DFT (PBEsol) run on rock-salt HfN (Fm-3m) finished: elastic constant C44 = 122.0 GPa, Poisson's ratio (Hill average) = 0.259, longitudinal speed of sound in a polycrystal = 6.055 km/s, transverse speed of sound in a polycrystal = 3.453 km/s, elastic Debye temperature = 508.2 K; vs experiment: C44 150 GPa (295 K, neutron scattering), Poisson's ratio 0.28 (sound velocity), Debye temperature 291 K (NaCl type, 298 K, diffraction, X-ray Debye-Waller factors)
PET-MAD-S 1.6 (machine-learned potential) run on HgPbTe2 (No. 166) finished: elastic constant C44 = 6.08 GPa
SevenNet-l3i5 (machine-learned potential) run on Cd2HgZnTe4 (P3m1), P3m1 order with 30% unlike pairs finished: elastic constant C44 = 11.30 GPa, highest zone-centre vibration of the computed cell = 160.7 cm⁻¹, energy relative to the P3m1 order with 20% unlike pairs = -0.980 meV/atom, Poisson's ratio (Hill average) = 0.342, longitudinal speed of sound in a polycrystal = 2.969 km/s, transverse speed of sound in a polycrystal = 1.453 km/s
r2SCAN meta-GGA run on L21 ZnNi2Ge finished: elastic constant C44 = 84.83 GPa, Poisson's ratio (Hill average) = 0.392
SevenNet-l3i5 (machine-learned potential) run on Al3Te2S (No. 164) finished: elastic constant C44 = 40.98 GPa, Poisson's ratio (Hill average) = 0.272, longitudinal speed of sound in a polycrystal = 4.516 km/s, transverse speed of sound in a polycrystal = 2.526 km/s, elastic Debye temperature = 299.6 K
MACE-MPA-0 (machine-learned potential) run on ordered ZnSn0.5Ge0.5O3 (No. 146) finished: elastic constant C44 = 20.57 GPa, Poisson's ratio (Hill average) = 0.375, longitudinal speed of sound in a polycrystal = 5.696 km/s, transverse speed of sound in a polycrystal = 2.549 km/s, elastic Debye temperature = 383.4 K
PET-OMat-S (machine-learned potential) run on WGeSi (No. 107) finished: elastic constant C44 = 142.5 GPa, Poisson's ratio (Hill average) = 0.205, longitudinal speed of sound in a polycrystal = 5.864 km/s, transverse speed of sound in a polycrystal = 3.571 km/s, elastic Debye temperature = 481.2 K
MACE-MPA-0 (machine-learned potential) run on MnCd4Se5 (No. 160) finished: elastic constant C44 = 10.88 GPa, Poisson's ratio (Hill average) = 0.356, longitudinal speed of sound in a polycrystal = 3.378 km/s, transverse speed of sound in a polycrystal = 1.598 km/s, elastic Debye temperature = 173.3 K
PET-MAD-S 1.6 (machine-learned potential) run on GePb3 (No. 115) finished: elastic constant C44 = 18.30 GPa
GFN1-xTB (tight binding) run on In6GaAlN8 (P3m1) finished: elastic constant C44 = 26.69 GPa, Poisson's ratio (Hill average) = 0.322, Vickers hardness (empirical estimate) = 4.979 GPa, longitudinal speed of sound in a polycrystal = 4.646 km/s, transverse speed of sound in a polycrystal = 2.379 km/s, elastic Debye temperature = 314.9 K
SevenNet-0 (machine-learned potential) run on SnZrHfSe6 (No. 156) finished: elastic constant C44 = 19.29 GPa, Poisson's ratio (Hill average) = 0.382, longitudinal speed of sound in a polycrystal = 3.565 km/s, transverse speed of sound in a polycrystal = 1.558 km/s, elastic Debye temperature = 179.5 K
rev-vdW-DF2 run on MnH2O2 (No. 164), fixed MgH2O2 cell finished: elastic constant C44 = 30.14 GPa, largest spin moment on one atom = 4.475 μB, Poisson's ratio (Hill average) = 0.316; vs experiment: unstrained MnH2O2 (P-3m1): ordered moment 4.95 μB (for Mn, at a low temperature)
DFT (PBEsol) run on Pb2SnTiO6 (Fm-3m) finished: elastic constant C44 = 28.61 GPa
PET-OMAD-S (machine-learned potential) run on BiPbCu2Ca4 (No. 166) finished: elastic constant C44 = 21.40 GPa
MACE-MPA-0 (machine-learned potential) run on ordered CuCd0.5Zn0.5O2 (No. 123) finished: elastic constant C44 = 49.62 GPa, Poisson's ratio (Hill average) = 0.387, longitudinal speed of sound in a polycrystal = 5.377 km/s, transverse speed of sound in a polycrystal = 2.307 km/s, elastic Debye temperature = 350.7 K
DFT-LDA run on AgLi3 (No. 225) finished: elastic constant C44 = 23.55 GPa, Poisson's ratio (Hill average) = 0.379
DFT (PBE) run on ordered In0.5Ga0.25Al0.25As (No. 156) finished: elastic constant C44 = 24.96 GPa
EAM (force field) run on CuTi (No. 187) (remark: doubtful: it relaxed to a cell whose proportions differ from the given one's by over 8%) finished: elastic constant C44 = 37.04 GPa, Poisson's ratio (Hill average) = 0.345, longitudinal speed of sound in a polycrystal = 4.795 km/s, transverse speed of sound in a polycrystal = 2.334 km/s, elastic Debye temperature = 316.1 K; vs experiment: Cu0.5Ti0.5 (alloy, amorphous): Debye temperature 326 K (calorimetric, melt-spun ribbon, from low-temperature T^3 term, pulse calorimetry); CuTi (amorphous): Poisson's ratio 0.36 (293 K)
EAM (force field) run on CuCo2 (P-3m1) finished: elastic constant C44 = 50.93 GPa, Poisson's ratio (Hill average) = 0.322, longitudinal speed of sound in a polycrystal = 5.122 km/s, transverse speed of sound in a polycrystal = 2.623 km/s, elastic Debye temperature = 389.1 K
SevenNet-l3i5 (machine-learned potential) run on ScInO3 (R32) finished: elastic constant C44 = 65.44 GPa, Poisson's ratio (Hill average) = 0.326, longitudinal speed of sound in a polycrystal = 6.754 km/s, transverse speed of sound in a polycrystal = 3.434 km/s, elastic Debye temperature = 492.0 K
MACE-MPA-0 (machine-learned potential) run on Al2MnB6 (No. 166) finished: elastic constant C44 = 53.95 GPa, Poisson's ratio (Hill average) = 0.334, longitudinal speed of sound in a polycrystal = 9.719 km/s, transverse speed of sound in a polycrystal = 4.848 km/s, elastic Debye temperature = 805.3 K
DFT-LDA run on chalcopyrite SnCdSb2 (remark: doubtful) finished: elastic constant C44 = 25.99 GPa, Poisson's ratio (Hill average) = 0.307, longitudinal speed of sound in a polycrystal = 3.523 km/s, transverse speed of sound in a polycrystal = 1.858 km/s, elastic Debye temperature = 192.4 K
PBE+D3(BJ) run on SnPtS2Se2 (P3m1) finished: elastic constant C44 = 13.89 GPa, Poisson's ratio (Hill average) = 0.251
DFT (PBE) run on NaCl-type HgS finished: elastic constant C44 = 22.92 GPa, Poisson's ratio (Hill average) = 0.391, longitudinal speed of sound in a polycrystal = 3.139 km/s, transverse speed of sound in a polycrystal = 1.329 km/s, elastic Debye temperature = 160.4 K; vs experiment: HgS (cinnabar, P3121): longitudinal speed of sound 2.4 km/s, transverse speed of sound 1.27 km/s; HgS (phase not stated): Debye temperature 152 K (calorimetric, extrapolated to 0 K)
SevenNet-l3i5 (machine-learned potential) run on HfZn2SiO6 (No. 146) finished: elastic constant C44 = 13.69 GPa, Poisson's ratio (Hill average) = 0.391, longitudinal speed of sound in a polycrystal = 5.081 km/s, transverse speed of sound in a polycrystal = 2.151 km/s, elastic Debye temperature = 330.3 K
DFT (PBEsol) run on body-centered cubic Na finished: elastic constant C44 = 6.47 GPa, Poisson's ratio (Hill average) = 0.338; vs experiment: C44 4.34 GPa (bcc, single crystal, 299 K, adiabatic), Poisson's ratio 0.32 (polycrystal)
PET-MAD-S 1.6 (machine-learned potential) run on KAsTe2 (No. 127) finished: elastic constant C44 = 6.89 GPa, Poisson's ratio (Hill average) = 0.285, longitudinal speed of sound in a polycrystal = 2.495 km/s, transverse speed of sound in a polycrystal = 1.369 km/s, elastic Debye temperature = 139.9 K
PET-OMat-S (machine-learned potential) run on AlBNAs (No. 160) finished: elastic constant C44 = 67.55 GPa
PET-OMat-S (machine-learned potential) run on IrPdSi (No. 189) finished: elastic constant C44 = 89.34 GPa, Poisson's ratio (Hill average) = 0.392, longitudinal speed of sound in a polycrystal = 4.701 km/s, transverse speed of sound in a polycrystal = 1.981 km/s, elastic Debye temperature = 273.8 K
SevenNet-l3i5 (machine-learned potential) run on ordered Mg0.5Cd0.5In0.5Ga1.5O4 (No. 160) finished: elastic constant C44 = 48.56 GPa
MACE-MPA-0 (machine-learned potential) run on Be3HgS2Te2 (R3m) finished: elastic constant C44 = 24.58 GPa
DFT (PBEsol) run on Li (No. 225) finished: elastic constant C44 = 11.75 GPa